Computed values

When Cd3STe2 [No. 36] (on the lattice of Hg3STe2) is calculated with vdW-DF-C09, the calculated minimum direct band gap is 0.794 eV.
When fluorite CdF2 (-2.25% uniaxial strain along [111], other dimensions held) is calculated with DFT-HSE06, the calculated minimum direct band gap is 5.737 eV. Experimentally, unstrained CdF2 (Fm-3m) has a smallest direct gap of 8.4 eV.
We ran PBEsol0 on B3 ZnO (+1.2% uniaxial strain along [001]) (remark: without LO-TO splitting) and found that its highest optical phonon frequency at Γ is 412 cm^-1. As measured, ZnO (P63mc) has a highest zone-centre phonon of 552 cm⁻¹ (the silent B1 mode, at 10 K, by inelastic neutron scattering, on a single crystal).
We ran DFT-r2SCAN on AgCuMgSnTe4 [No. 82] (-2% uniaxial strain along [001]) and found that its calculated band gap is 0.37 eV.
We ran DFT-HSE06 on GaGe2Sb [No. 122] (remark: doubtful) and found that its calculated band gap is 0.26 eV.
When Mg4AuAg2 [No. 166] is calculated with SevenNet-0 (machine-learned potential), the Hill shear modulus is 16.43 GPa, the E_VRH is 44.77 GPa, the elastic constant C11 is 84.99 GPa, the elastic constant C12 is 49.95 GPa, the elastic constant C13 is 34.33 GPa and the elastic constant C33 is 82.65 GPa.
When SrZnInGe2 [No. 44] is calculated with DFT-PBEsol, the density of states within about 0.2 eV of the Fermi energy is 0.298 states/eV per atom, the Hill shear modulus is 24.79 GPa, the E_VRH is 64.76 GPa, the Drude plasma energy ħω_p averaged over directions is 5.024 eV, the directionally averaged resistivity–mean free path product is 18.32 10⁻¹⁶ Ω m² and the Poisson's ratio (Voigt–Reuss–Hill average) is 0.306.
When InSc3SeTe5 [R3m] is calculated with rVV10, the formation energy per atom is -0.96 eV/atom.